Computed values

1. S4I [P21, monoclinic]: r²SCAN+D4 mean atomic volume 31.6 Å³/atom
2. IrF5 [C2/c, monoclinic]: DFT (r2SCAN) mean atomic volume 13.5 Å³/atom
3. MnSr2NaH6 [Fm-3m, cubic]: DFT (r2SCAN) mean atomic volume 11.3 Å³/atom
4. LiB4F13 [P1]: DFT (r2SCAN) mean atomic volume 14.2 Å³/atom
5. Ni2Mg5O8 [P-1, triclinic]: r²SCAN+U mean atomic volume 9.6 Å³/atom
6. Ni6YB4 [P-6m2, hexagonal]: DFT (r2SCAN) mean atomic volume 9.7 Å³/atom
7. U3Rb2O10 [I4/mmm, tetragonal]: DFT (r2SCAN) mean atomic volume 15.3 Å³/atom
8. LiTcO3 [R3c]: DFT (r2SCAN) mean atomic volume 9.8 Å³/atom
9. HfTaGaC [R3m]: DFT (PBEsol) mean atomic volume 14.8 Å³/atom
10. MoCs2O2Cl4 [Imm2, orthorhombic]: DFT (PBE) mean atomic volume 31.0 Å³/atom
11. FeNa2IO6 [R3, rhombohedral]: DFT (r2SCAN) mean atomic volume 12.3 Å³/atom
12. V2Hf [Imma, orthorhombic]: DFT (PBE) mean atomic volume 16.4 Å³/atom [experiment: V2Hf (Fd-3m): volume 16.87 Å³/atom (diffraction)]
13. Ag4O3 [I41/amd, tetragonal], spin-restricted: DFT (r2SCAN) mean atomic volume 16.1 Å³/atom
14. Na3Sb [Cmcm, orthorhombic]: DFT (PBE) mean atomic volume 30.3 Å³/atom [experiment: Na3Sb (P63/mmc): volume 29.48 Å³/atom (diffraction)]
15. CsGeIBr2 [P4bm, tetragonal]: r²SCAN+rVV10 mean atomic volume 35.7 Å³/atom
16. TaLaN3 [Pbam, orthorhombic]: DFT (r2SCAN) mean atomic volume 13.7 Å³/atom